DFT results

When trigonal ordered Mg0.25Zn0.75Te (P3m1) is calculated with BLYP, the theoretical E_g is 0.93 eV. As measured, Mg0.25Zn0.75Te (alloy, F-43m) has a band gap of 2.4 eV (UV-vis-NIR transmittance).